According to BLYP, tetragonal Al2InScN4 (P-4m2, no. 115) (P = 5 GPa) has a cell volume per atom of 13 Å³ per atom.

At the PBEsol level, YInCO (R-3m) shows a cell volume per atom of 15 Å³ per atom.

According to TASK, KLiTa2O6 (Pmm2) (remark: doubtful) has a directional harmonic mean hole mass ⟨1/mh*⟩⁻¹ of 1.667 m₀.

According to G0W0+BSE, NaSrLaBr6 (P3) (remark: doubtful) has an EB of the lowest-lying direct exciton of 0.952 eV, an excitation energy of the lowest-lying bright excitonic state of 5.686 eV and a BSE refractive index at 589 nm of 1.936.

At the LDA level, AgScS2 (P3m1) shows a cell volume per atom of 19 Å³ per atom.

According to WC, cubic InAg2Lu (Fm-3m, no. 225) (remark: doubtful: it includes the strain energy of another functional's geometry) has an E_f of -0.4 eV per atom.

At the r2SCAN level, orthorhombic platinum diantimonide (PtSb2) (Pnnm, no. 58) (remark: without LO-TO splitting) shows a maximum zone-center phonon frequency (no LO-TO splitting) of 204 cm-1. As measured, PtSb2 (Pa-3) has a highest zone-centre phonon of 202 cm⁻¹ (single crystal, 295 K, far-infrared reflectivity).

According to PBEsol, LiRhSe2 (P-3m1) has a Debye temperature from elastic constants of 301.0 K.